Computed values

We ran optB86b-vdW on tetragonal ordered Ga0.8Al0.2N in I-4, no. 82 and found that its calculated band gap is 2.25 eV. Measurements on Ga0.8Al0.2N (alloy, P63mc) find an optical gap of 3.88 eV (film, n-type, on sapphire, from transmission cut-off near 320 nm, nominal composition, optical transmission).
When orthorhombic NiRu in Pmmn, no. 59 is calculated with HSE06, the calculated band gap is 0.00 eV.
When monoclinic BiMn3I3 in Pm, no. 6 (in the unit cell of Zn3BiI3) is calculated with HSE06 (remark: doubtful), the calculated band gap is 0.63 eV.
We ran optB86b-vdW on monoclinic GeSH2 in Cm, no. 8 and found that its calculated band gap is 2.30 eV.
When triclinic V2Ca2O7 in P-1, no. 2 (-1% (001) biaxial strain) is calculated with r²SCAN, the calculated band gap is 3.27 eV. Experimentally, unstrained V2Ca2O7 (P-1) has a band gap of 2.67 eV (powder, UV-visible absorption edge).
When orthorhombic Ga3PAsSb in Imm2, no. 44 is calculated with HSEsol, the calculated band gap is 1.02 eV.
When cubic RuMnTa2 in Fm-3m, no. 225 is calculated with HSE06, the calculated band gap is 0.00 eV.
When rhombohedral HfScYMgO6 in R3, no. 146 (-3.6% (0001) biaxial strain) is calculated with MVS, the calculated band gap is 5.37 eV.
We ran DD-r2SCANH on CsRbAu2O4 in Amm2 (at 1 GPa) and found that its calculated band gap is 4.75 eV.
When ZrTiRh in P4/nmm is calculated with HSE06, the calculated band gap is 0.00 eV.
When rhombohedral NaNCO in R3m, no. 160 (under 5 GPa) is calculated with GW (G₀W₀@PBE), the calculated band gap is 7.81 eV.
When rhombohedral ordered In0.4Ga0.2Al0.4As in R3m, no. 160 (in the unit cell of In2GaAl2P5) is calculated with HSE06, the calculated band gap is 1.51 eV.
When monoclinic ordered SrSi0.5Ge0.5O3 in P21, no. 4 (in the unit cell of Ba2SiGeO6) is calculated with HSE06, the calculated band gap is 5.37 eV.
We ran HSE12s on orthorhombic MgScBa in Imma, no. 74 and found that its calculated band gap is 0.00 eV.
When orthorhombic As2O3 in Fdd2, no. 43 is calculated with LDA, the calculated band gap is 3.36 eV. When As2O3 (phase not stated) is measured, the band gap is 4.0 eV (approximate value).
When triclinic ordered Zn0.5Hg1.5WO4 in P1, no. 1 is calculated with N12-SX, the calculated band gap is 2.96 eV.
We ran PBEsol on In2Al3As5 in Imm2 and found that its calculated band gap is 0.87 eV.
When rhombohedral HfNF in R-3m, no. 166 is calculated with BLYP, the calculated band gap is 2.57 eV.
We ran PBEsol on wurtzite BeS in P63mc and found that its calculated band gap is 3.44 eV. Experiment gives BeS (F-43m) a band gap of 5.5 eV.
When orthorhombic Sr4Ba3O7 in Immm, no. 71 (under uniaxial strain of -3.6% in the [001] direction) is calculated with HSE06, the calculated band gap is 3.83 eV.
When rhombohedral ordered Sr0.5Ca0.5Br in R-3m, no. 166 is calculated with r2SCAN-L, the calculated band gap is 0.00 eV.
When tetragonal ordered Sn0.125Si0.875 in P-4m2, no. 115 (+2.4% (001) biaxial strain) is calculated with PBE0, the calculated band gap is 1.37 eV.
We ran LDA on monoclinic Ag2GeS3 in Cc, no. 9 and found that its calculated band gap is 0.38 eV. When Ag2GeS3 (Cmc21) is measured, the band gap is 2.04 eV (powder, UV-vis diffuse reflectance).
We ran HSE06 on Ba2SrMgAg2 in I4/mmm and found that its calculated band gap is 0.00 eV.
We ran r2SCAN+rVV10 on Sn2Ge2SSe3 in Pm and found that its calculated band gap is 0.91 eV.
We ran HSE06 on tetragonal GaZn2PN4 in I-4, no. 82 (+3% (001) biaxial strain) and found that its calculated band gap is 3.63 eV.
We ran PBEsol+D3(BJ) on tetragonal LiBaN in I4mm, no. 107 and found that its calculated band gap is 0.74 eV.
We ran HSE06 on monoclinic PbSnK4Se2Te2 in Pm, no. 6 and found that its calculated band gap is 1.43 eV.
When orthorhombic Ta2O5 in Pmmn, no. 59 (+1.6% (100) biaxial strain) is calculated with LDA, the calculated band gap is 2.46 eV. In the lab, unstrained Ta2O5 (phase not stated) shows a band gap of 3.9 eV.
We ran rVV10 on rhombohedral In2Pb2STe4 in R3m, no. 160 (in the unit cell of Pb2Bi2STe4) and found that its calculated band gap is 0.00 eV.
When monoclinic ordered Cd0.25Mg0.75S0.5Te0.5 in Pm, no. 6 (+1.5% (001) biaxial strain) is calculated with LMBJ, the calculated band gap is 2.22 eV.
We ran DD-r2SCANH on triclinic Tl2SiSe3 in P-1, no. 2 and found that its calculated band gap is 2.56 eV. Experimentally, Tl2SiSe3 (phase not stated) has a band gap of 2.1 eV.